HfCu3SeS3 in R3m | GGA-PBEsol | formation energy from the elements -0.59 eV per atom
Al2TeSBr2 in P-1, no. 2 | MACE-MPA-0+D3(BJ) (machine-learned potential) | formation energy from the elements -1.05 eV per atom
TaCoPtZn in I-4m2 | PET-OMat-S (machine-learned potential) | formation energy from the elements -0.40 eV per atom
BaSrSn2Se4 in P2/m, no. 10 | OFR2 | formation energy from the elements -1.25 eV per atom
ZrTiGe2O8 in Immm, no. 71 | HSE06 (remark: doubtful: it includes the strain energy of another functional's geometry) | formation energy from the elements -2.52 eV per atom
Ta3Pd2 in I4/mmm | PBEsol+SOC (remark: doubtful: it includes the strain energy of another functional's geometry) | formation energy from the elements -0.30 eV per atom
SrNaN in I4mm, no. 107 | RPA@r2SCAN | formation energy from the elements 0.21 eV per atom
HfTiSnS6 in R3 | r²SCAN (remark: doubtful: it includes the strain energy of another functional's geometry) | formation energy from the elements -1.22 eV per atom
As3AlN4 in R3m, no. 160 | MACE-MPA-0 (machine-learned potential) | formation energy from the elements 0.12 eV per atom
Au2InGaTe4 in P1, no. 1 | TM (remark: doubtful: it includes the strain energy of another functional's geometry) | formation energy from the elements -0.14 eV per atom
CdGaSn2 in P4/mmm, no. 123 | LDA | formation energy from the elements 0.06 eV per atom
LiTiPtAl in F-43m | MACE-MPA-0 (machine-learned potential) | formation energy from the elements -0.83 eV per atom
BaGd2O3 in P-3m1 | r²SCAN (remark: not the ground state) | formation energy from the elements -2.93 eV per atom
NaLiAu2Pb2Te4 in P2, no. 3 | r²SCAN | formation energy from the elements -0.54 eV per atom
SrPdAu4 in F-43m | HSE06 (remark: doubtful: it includes the strain energy of another functional's geometry) | formation energy from the elements -0.44 eV per atom
Sr6As3ICl2 in C2/m, no. 12 | r2SCAN+SOC | formation energy from the elements -1.89 eV per atom
HfNbC2 in P-6m2, no. 187 | LDA | formation energy from the elements -0.57 eV per atom
PtSn in P2_13, no. 198 | BEEF-vdW | formation energy from the elements -0.34 eV per atom [measured: PtSn (P63/mmc): formation enthalpy = -117.2 kJ/mol (298 K, direct calorimetry)]
RhCo5 in P4/mmm | r²SCAN | formation energy from the elements 0.00 eV per atom
In2Y6Ga3Si in I4mm | r²SCAN | formation energy from the elements -0.62 eV per atom
La3Au3Bi2SbH3 in R3 | r²SCAN | formation energy from the elements -0.76 eV per atom
Ti2NiAg in P4mm, no. 99 | GGA-PBEsol | formation energy from the elements -0.19 eV per atom
Sc4BiSb3 in Cmmm, no. 65 | HSE06 | formation energy from the elements -1.07 eV per atom
Sb2S2Se in Pnnm, no. 58 | PET-OMat-S (machine-learned potential) | formation energy from the elements -0.20 eV per atom
Sn4SiGe3 in Cm | GGA-PBEsol | formation energy from the elements 0.07 eV per atom
CaHe2TiF6 in Fm-3m | SevenNet-l3i5 (machine-learned potential) | formation energy from the elements -2.91 eV per atom
ordered Sn0.5Ge0.5As in I-42d, no. 122 | optB86b-vdW | formation energy from the elements 0.13 eV per atom
In2Ga3As2Sb3 in Imm2, no. 44 | GGA-PBEsol | formation energy from the elements -0.13 eV per atom
Ba2Bi in I4/mmm, no. 139 | r²SCAN | formation energy from the elements -0.99 eV per atom
GaAl2Sb3 in C222, no. 21 | LDA | formation energy from the elements -0.18 eV per atom
Sr4ZnS5 in I4/mmm | r2SCAN+D4 (remark: doubtful: it includes the strain energy of another functional's geometry) | formation energy from the elements -2.06 eV per atom
NaCuHgSnS4 in I-4, no. 82 | r2SCAN+SOC | formation energy from the elements -0.59 eV per atom